Simulation summary

| Compound | Space group | System | Theory | Remark | Result | measured |
|---|---|---|---|---|---|---|
| Zn3GeO4 | R3m | +1.5% biaxial strain in the (0001) plane | r²SCAN+rVV10 | - | strain normal to the (0001) plane -1.173 % | - |
| B2 NiAl | Pm-3m | - | r2SCAN | - | elastic constant C44 135.3 GPa; Poisson's ratio (Hill average) 0.294; longitudinal speed of sound in a polycrystal 6.884 km/s; transverse speed of sound in a polycrystal 3.716 km/s; elastic Debye temperature 543.7 K | C44 112.1 GPa (single crystal), Poisson's ratio 0.313 (298 K) |
| TiVO4 | I-4m2 | - | optB88-vdW | - | density of states within about 0.2 eV of the Fermi level 0.542 states/eV per atom; spin polarisation near the Fermi level 95.41 %; largest spin moment on one atom 0.958 μB | - |
| Sr3CuFe2O6 | P4/mmm | +2.25% uniaxial strain along [100] | PBE | - | volume 13.9 Å³/atom | - |
| Pb2ZrNbO6 | Fm-3m | - | MACE-MPA-0 (machine-learned potential) | - | volume 14.3 Å³/atom | - |
| Na2KS3 | Amm2 | +2.25% uniaxial strain along [100] | GLLB-SC | - | calculated smallest direct gap 3.096 eV | - |
| CuAl | P-6m2 | -2.25% uniaxial strain along [0001], other dimensions held | EAM (force field) | - | energy relative to the unstrained cell 4.652 meV/atom; uniaxial stress, positive in tension -5.171 GPa | - |
| Al2CO | P-6m2 | - | TPSS | - | calculated smallest direct gap 1.740 eV | - |
| MgHfO3 | C2/m | on the lattice of MgTiO3 | PBE | - | mean distance to the nearest neighbour 1.940 Å; mean distance from the Hf site to its 4 nearest neighbours 1.934 Å | - |
| La5Sn3 | P63/mcm | - | PW91 | - | density of states within about 0.4 eV of the Fermi level 1.117 states/eV per atom | - |
| Ba2TiNbO6 | P4/mmm | - | PBE | - | formation energy -2.99 eV/atom | - |
| wurtzite InSb | P63mc | +0.75% uniaxial strain along [1-100] | PET-OMAD-S (machine-learned potential) | - | volume 34.7 Å³/atom | unstrained InSb (F-43m): volume 34.12 Å³/atom (diffraction) |
| ZrWO5 | I4mm | - | PET-OMat-S (machine-learned potential) | - | volume 20.1 Å³/atom | - |
| ordered LiCl0.5I0.5 | P4mm | - | PBE+D3(BJ) | without LO-TO splitting | highest zone-center phonon frequency 355 cm-1 | - |
| Ti2N2O | Cmc21 | - | PBEsol | without LO-TO splitting | highest zone-center phonon frequency 870 cm-1 | - |
| ordered Sn0.3Ge0.7 | R3m | - | LDA | - | calculated band gap 0.00 eV | - |